crystal & space group & system & method & remark & result & measured \\
\hline
purple plague (AuAl2) & - & under biaxial strain of +2% in the (111) plane & DFT (r2SCAN) & - & computed bandgap 0.00 eV & unstrained AuAl2 (Fm-3m): band gap 0 eV (a metal, no gap) \\
Ag2MgCl2Br2 & Cmmm, no. 65 & - & DFT (PBEsol) & - & shear modulus (VRH average) 10.31 GPa; Young's modulus E in the Hill approximation 28.21 GPa; polycrystalline Poisson's ratio ν (Hill average) 0.368; longitudinal wave velocity of the polycrystalline aggregate 3.232 km/s; transverse elastic wave velocity in the polycrystal 1.476 km/s & - \\
C7H7NO2Te4 & P2_1/c, no. 14 & - & DFT-LDA & - & average electron effective mass 4.35 m_0 & - \\
CoCu3 & Cmmm, no. 65 & in the CoPt3 lattice & HISS & - & net spin moment 0.49 μB/atom & - \\
Mn5S6 & P-31c, no. 163 & - & PET-OMat-S (machine-learned potential) & not the ground state & heat of formation -0.58 eV/atom & - \\
FeAu & P4/mmm & - & DFT (r2SCAN) & - & c12 122.7 GPa; c13 136.0 GPa; c33 205.3 GPa; c44 68.99 GPa; largest on-site spin moment 3.196 μB; polycrystalline Poisson's ratio ν (Hill average) 0.362 & FeAu (P4/mmm): ordered moment 2.5 μB (film, for Fe) \\
Mo3Co2Cu3 & R32, no. 155 & - & r²SCAN+rVV10 & doubtful: a missing or small moment may come from starting with too little spin, or none & cell volume per atom 12.9 Å3/atom & - \\
RhCo3 & P-6m2, no. 187 & under uniaxial strain of -1% in the [0001] direction & CHGNet 0.3.0 (machine-learned potential) & - & strain energy 0.792 meV atom⁻¹; uniaxial stress (tension positive) -2.151 GPa & - \\
Fe2CoMn3 & P2/m, no. 10 & pressure: 8 GPa & PBEsol+DMFT & - & maximum long-time d-shell magnetic moment in the paramagnetic phase 0.746 μB; largest instantaneous d-shell moment m_inst 2.147 μB; quasiparticle mass renormalisation 1.753 & - \\
Si4CSn2Ge & P1, no. 1 & Cm-type order, 100% pairs of dissimilar atoms & DFT (r2SCAN) & - & density of states within about 0.4 eV of the Fermi energy 0.162 states/eV per atom & - \\
PtSi4 & Ccce, no. 68 & pressure: 2.5 GPa & DFT (r2SCAN) & - & cell length a 5.508 angstrom; b-axis lattice constant 9.876 angstrom; unit-cell edge length c 5.529 angstrom; ρ 6.790 g/cm3; average nearest-neighbour interatomic distance 2.429 angstrom; min. Pt–1NN distance 2.471 angstrom & - \\
Cs2Pb2AsP & R3m, no. 160 & - & SevenNet-l3i5 (machine-learned potential) & - & cell volume per atom 38.6 Å3/atom & - \\